Simulation summary

[PBE0] cubic ZnCdIn₄O₈ (zinc cadmium indium oxide) (F-43m): calculated widest gap near the Fermi level = 3.420 eV, calculated gap between filled and empty levels = 3.420 eV
[PBEsol] monoclinic MgZn₄O₅ (magnesium zinc oxide) (C2/m), Sn_Zn (site 1 of 2), on 1 of 12 sublattice sites: lattice constant a = 10.14 Å, lattice constant b = 3.054 Å, lattice constant c = 7.485 Å, mean distance from the doped site to its 6 nearest neighbours = 2.325 Å, change in volume per atom = 4.821 %
[MACE-MPA-0 (machine-learned potential)] Zn5S2Se2Te (Imm2): bulk modulus = 56 GPa
[HSE06] orthorhombic HfPN₃ (Amm2), As_P, on 1 of 6 sublattice sites: calculated widest gap near the Fermi level = 1.923 eV, calculated gap between filled and empty levels = 1.923 eV
[WC] orthorhombic Ta₂NbSi₆ (tantalum niobium silicide) (C222), (0 0 1) surface, t_film = 19.7 Å (remark: doubtful: it includes the strain energy of another functional's geometry): surface energy = 2.6 J/m²
[WC] epsilon-FeSi (P213): calculated smallest direct gap = 0.164 eV; vs experimental value: smallest direct gap 0.08 eV (single crystal, 4.2 K, infrared reflectivity and THz spectroscopy)
[WC] B2 LuAu (Pm-3m), Zr substituting for Lu, 6.25% Zr: density of states within about 0.4 eV of the Fermi level = 0.586 states/eV per atom
[SevenNet-l3i5 (machine-learned potential)] trigonal Ga₂AsSb(11-20) (P3m1), t_film = 6.3 Å: surface energy = 0.4 J/m²
[r2SCAN] tetragonal Sc₃GaAlN₅ (scandium gallium aluminum nitride) (I4mm): hole mass (harmonic mean over directions) = 0.343 m_e
[PBEsol] triclinic MgZn₃Cd₆In₆ intermetallic (P1) (remark: doubtful: the cell and its end members may not have kept one structure): energy of mixing from Mg2Cd3In3 and Zn2Cd3In3 in the Cm structure = 6.433 meV/atom
[PW91] trigonal ScInAlN₃ (scandium indium aluminum nitride) (P3m1), (11-20) surface, t_film = 4.7 Å: work function = 4.4 eV
[PBE] eta2-AlCu (C2/m), Au substituting for Cu (site 3 of 3), 1 in 15: density of states within about 0.4 eV of the Fermi level = 0.181 states/eV per atom
[WC] Sm (R-3m), (0001) surface, 6.1 Å film (remark: doubtful: it includes the strain energy of another functional's geometry): surface energy = 0.6 J/m²
[PBE] LiNbO3-type zinc metastannate(11-20), t_film = 10.7 Å: surface energy = 1.2 J/m²
[PBE] silver, (001)-cut slab, ~10 Å thick: work function = 4.3 eV
[PBE+D3(BJ)] monoclinic BiSbSeTe₂ (P2/m): formation energy = -0.2 eV per atom